First-principles data

A free-standing 2D crystal of WS2 was studied in DFT-PBE, where its ionization energy equals 5.7 eV.
Within MACE-MPA-0+D3(BJ) (machine-learned potential), TiSO5 in Pnma (P = 1.5 GPa) is found to have a mean atomic volume of 14 Å^3/atom. When TiSO5 (Pnma) at ambient pressure is measured, the volume is 12.95 Å³/atom (298 K, diffraction).
AlGaS3 in Cc was studied in DFT-r2SCAN, where its hole effective mass m_h* harmonically averaged over directions equals 1.422 m0.
Ga2InAs3 in Imm2 was studied in PET-OMat-S (machine-learned potential), where its G_VRH equals 30.99 GPa, its aggregate Young's modulus Y (VRH) equals 78.29 GPa, its Hill-averaged Poisson ratio equals 0.263, its empirically estimated Vickers hardness equals 4.679 GPa, its longitudinal acoustic velocity (polycrystalline average) equals 4.320 km s⁻¹ and its polycrystalline shear wave velocity equals 2.449 km s⁻¹.
Within PBE+D3(BJ), BiIn in P4/nmm (uniaxial ε_[001] = +2.4%, ε_⊥ = 0) (remark: doubtful) is found to have an average Fermi velocity of 6.600 10⁵ m/s.
Within DFT-PBEsol, tetragonal BaTiO3 in P4mm is found to have a total energy with respect to the Pm structure of 0.82 meV/atom.
Within Stillinger-Weber (force field), Zn2SeTe in P3m1 is found to have a G_VRH of 32.67 GPa, an aggregate Young's modulus Y (VRH) of 85.99 GPa, an elastic modulus C11 of 131.9 GPa, an elastic modulus C12 of 63.08 GPa, an elastic modulus C13 of 49.08 GPa and an elastic modulus C33 of 118.6 GPa.
TaBiPb2O6 in Amm2 was studied in DFT-PBEsol, where its mass density equals 8.986 g/cc, its mean distance to the closest neighbouring atom equals 2.068 Å, its unit-cell parameter a equals 8.066 Å, its length of lattice vector b equals 6.330 Å, its cell length c equals 6.517 Å and its average distance from the Bi site to its 6 nearest neighbors equals 2.318 Å.
Within DFT-r2SCAN, Ti2BiNaO6 in R3 (under uniaxial strain of +0.8% in the [0001] direction) is found to have a lowest Γ-point phonon frequency excluding acoustic modes (imaginary reported as negative) of 92.81 cm-1, an ε_∞ (isotropic average) of 5.864, a polarization-averaged long-wavelength refractive index of 2.422 and a birefringence (n_e − n_o) of -0.221. When Ti2BiNaO6 (alloy, R3c) is measured, the refractive index is 2.321 (film, transmission fringes).
Within MACE-MPA-0 (machine-learned potential), PtZnSe2 in P-3m1 is found to have a ΔE_f of -0.2 eV/atom.
Within DFT-PBEsol, InHg in R-3m is found to have a density of states within about 0.2 eV of the Fermi energy of 0.442 states/eV per atom and an average Fermi velocity of 11.91 10⁵ m/s.
B2 AlRu in Pm-3m (under uniaxial strain of -2.4% in the [110] direction) was studied in PET-MAD-S 1.6 (machine-learned potential), where its lowest Γ-point phonon frequency excluding acoustic modes (imaginary reported as negative) equals 307.3 cm-1.
Within PBE+D3(BJ), Mo2TeS3 in Cm (under uniaxial strain of +2% in the [001] direction) is found to have a hole effective mass m_h* harmonically averaged over directions of 0.879 m0, a strain-induced change in total energy of 3.971 meV/atom and a uniaxial normal stress (compression negative) of 3.459 GPa.
InGa2N3 in P3m1 was studied in PET-OMat-S (machine-learned potential), where its mean atomic volume equals 13 Å^3/atom.
PtSnS4 in P2/m ((100) biaxial strain, ε = +1%) was studied in r2SCAN+rVV10, where its calculated minimum direct energy gap equals 1.153 eV.
Al2B4N3Sb3 in P3m1 was studied in DFT-r2SCAN (remark: doubtful: it includes the strain energy of another functional's geometry), where its ΔE_f equals 0.5 eV/atom.
CdHgSe2 in P-4m2 (-0.5% biaxial strain in the (001) plane) was studied in DFT-r2SCAN (remark: doubtful: the gap is so narrow that the bands may be crossed or inverted), where its calculated band gap E_g equals 0.1 eV.
Within PBE+D4, AlGaIn2S6 in P-6m2 is found to have a mean atomic volume of 21 Å^3/atom.
Mg2Zn2S3Se in Amm2 (+2% biaxial strain in the (100) plane) was studied in DFT-PBE, where its mean atomic volume equals 23 Å^3/atom.
TaNbC2 in P-6 was studied in DFT-r2SCAN, where its unit-cell parameter a equals 5.299 Å, its cell length c equals 6.012 Å, its mass density equals 10.15 g/cc and its mean distance to the closest neighbouring atom equals 2.165 Å.
Within MACE-MPA-0 (machine-learned potential), PbSi2CGe2 in Imm2 (remark: without LO-TO splitting) is found to have a maximum zone-center phonon frequency (no LO-TO splitting) of 675 cm-1.
Cu3N in Pm-3m (under uniaxial strain of -3.6% in the [001] direction) was studied in PBEsol+U (remark: doubtful), where its uniaxial normal stress (compression negative) equals -9.821 GPa.
Within SevenNet-0 (machine-learned potential), Fe2PtCo in Pmmm is found to have a mean atomic volume of 12 Å^3/atom.
rock-salt InAs ((111) biaxial strain, ε = +0.8%) was studied in SCAN, where its mean atomic volume equals 23 Å^3/atom. Measurements on unstrained InAs (F-43m) find a volume of 27.79 Å³/atom (diffraction).